Calculated properties

Calculations on the (0001) surface of rhombohedral In2O3 (9.7 Å thick film) with PBEsol yield a mean NN distance of 2.078 angstrom, a film thickness (nucleus to nucleus) of 7.362 angstrom and a shortest interatomic distance of 1.989 angstrom. With RPBE, we obtain for ordered W0.5Mo0.5Si2 (C2/m) a DOS near E_F (about ±0.4 eV) of 0.129 states/eV per atom. With HSE06@PBE, we obtain for a two-dimensional crystal of alpha-MgCl2 (R-3m) (3 ML) an ionization energy of 9.09 eV. In experiments on MoSSe (P3m1), the band gap is 1.96 eV (film, 1 layer, 13 K, scanning tunnelling spectroscopy). With GFN1-xTB (tight binding), we obtain for 3R-MoSSe (remark: doubtful: it relaxed to a cell whose proportions differ from the given one's by over 8%) a calculated largest gap near E_F of 1.045 eV and a calculated energy separation between the highest filled and lowest empty states of 1.045 eV. Calculations on the (010) surface of Ti5CN4 (Immm) (4.3 Å thick film) with r2SCAN yield a DOS near E_F (about ±0.2 eV) of 0.473 states/eV per atom. When SnO2 (P42/mnm) is measured, the ionisation energy is 7.9 eV (valence band maximum relative to vacuum). Calculations on the (100) surface of rutile SnO2 (P42/mnm) (7.2 Å thick film) with HSE06 yield an ionization energy of 9.07 eV. Calculations on a neutral native Zn interstitial in SrZn13 (Fm-3c) (supercell size: 28 atoms, chemical potential limit: Sr-rich) with PBEsol yield a defect formation enthalpy ΔH_f of 2.89 eV. Calculations on a neutral N monovacancy (site 3 of 4) in ordered In0.25Ga0.25Al0.5N (Pm) (32-atom cell, μ_i = μ_i(pure element)) with PBEsol yield a defect formation enthalpy ΔH_f of 4.01 eV.